First-principles data

1. NaCrF4 (space group C2): r²SCAN+U average volume per atom 12 A^3/atom; vs experiment: NaCrF4 (P21/c): volume 12.66 Å³/atom (diffraction)
2. rhombohedral LuCsO2 (space group R-3m, No. 166): r²SCAN+rVV10 average volume per atom 17 A^3/atom
3. orthorhombic NaGe2N3 (space group Cmc2_1, No. 36): PBE average volume per atom 13 A^3/atom
4. rhombohedral PdCoLaBaO6 (space group R-3, No. 148): r²SCAN+U average volume per atom 13 A^3/atom